| formula | space group | system | measured | functional | remark | result |
|---|---|---|---|---|---|---|
| cubic ReGe | P2<sub>1</sub>3, cubic | - | - | DFT-HSE06 | - | density of states within about 0.2 eV of the Fermi level 0.495 states/eV per atom |
| hexagonal YRuAl | P-6m2, hexagonal | on the lattice of YRuGa | - | DFT-PBEsol | - | density of states within about 0.2 eV of the Fermi level 0.641 states/eV per atom; mean Fermi velocity 4.810 10⁵ m/s; Drude plasma energy (mean over directions) 4.999 eV; Drude plasma energy (in the basal plane) 5.594 eV; Drude plasma energy (along c) 3.519 eV; resistivity times mean free path, ρλ (mean over directions) 10.80 10⁻¹⁶ Ω m² |
| ZnWO4 | P2/c | -2% uniaxial strain along [010] | unstrained ZnWO4 (wolframite, monoclinic, P2/c): highest zone-centre phonon = 908 cm⁻¹ (powder, 300 K, Raman scattering) | DFT-HSE06 | without LO-TO splitting | highest zone-center phonon 931 cm-1 |
| orthorhombic aluminum antimonate (AlSbO<sub>4</sub>) | Cmcm, orthorhombic | on the lattice of AlAsO4 | - | evGW0@r2SCAN | - | calculated smallest direct gap 4.183 eV |
| monoclinic Pd<sub>4</sub>Au | C2/m, monoclinic | - | - | optB88-vdW | - | density of states within about 0.2 eV of the Fermi level 1.803 states/eV per atom |
| monoclinic ordered HgS<sub>0.75</sub>Te<sub>0.125</sub>Se<sub>0.125</sub> | Pm, monoclinic | - | - | PBEsol+D3(BJ) | doubtful: it includes the strain energy of another functional's geometry | formation energy -0.21 eV/atom |
| trigonal TaW<sub>2</sub>S<sub>2</sub>Se<sub>4</sub> | P3m1, trigonal | - | - | DFT-HSE06 | - | calculated band gap 0.00 eV |
| orthorhombic Mo<sub>2</sub>RhNi | Pmmm, orthorhombic | - | - | r2SCAN+rVV10 | - | formation energy -0.06 eV/atom |
| tetragonal AuFeI<sub>4</sub> | I-4, tetragonal | on the lattice of AgFeI4 | - | TASK | - | magnetic moment 0.83 μB/atom |
| tetragonal Y<sub>3</sub>RuZn<sub>2</sub> | P4/mmm, tetragonal | - | - | SevenNet-0 (machine-learned potential) | - | shear modulus (Hill average) 25.22 GPa; Young's modulus (Hill average) 68.00 GPa; elastic constant C11 115.3 GPa; elastic constant C12 64.03 GPa; elastic constant C13 55.20 GPa; elastic constant C33 96.50 GPa |
| SrCa3Ag6Ge2 | R3m | - | - | r2SCAN+SOC | - | density of states within about 0.4 eV of the Fermi level 0.421 states/eV per atom |
| CdBeSSe | P-4m2 | - | - | r2SCAN+D4 | - | electron effective mass 0.21 m_e |
| 1T-manganese diselenide | P-3m1, trigonal | - | MnSe2 (P-3m1): saturation moment per atom = 1.3 μB (monolayer, film, approximate, MBE-grown on GaSe-seeded GaAs) | vdW-DF-cx | - | magnetic moment 0.99 μB/atom |
| hexagonal ZrAuGe | P-6m2, hexagonal | - | - | rev-vdW-DF2 | - | volume 18.4 Å³/atom |
| TiFe5 | Cmmm | - | - | AM05 | doubtful | density of states within about 0.4 eV of the Fermi level 0.783 states/eV per atom; spin polarisation near the Fermi level -9.22 %; largest spin moment on one atom 2.234 μB |
| Ba2Ca2Sb2O | I4/mmm | - | - | r2SCAN-L | - | calculated smallest direct gap 0.704 eV |